At the r²SCAN+rVV10 level, the tetragonal Tl2InAlP4(101) surface (space group I-4) (remark: may be polar) shows a surface energy of 0.96 J m⁻².
At the r2SCAN meta-GGA level, tetragonal Sc2Ni2Sn (space group P4/mbm) shows an average volume per atom of 16.8 Å³/atom. When it is measured, the volume is 17.00 Å³/atom (diffraction).
At the r²SCAN+U level, Mg14FeCrO16 (space group Pmmm) shows a computed E_gap of 1.29 eV.
According to r2SCAN meta-GGA, trigonal Tl2SiF6 (space group P-3m1) has a computed Eg^dir of 5.67 eV.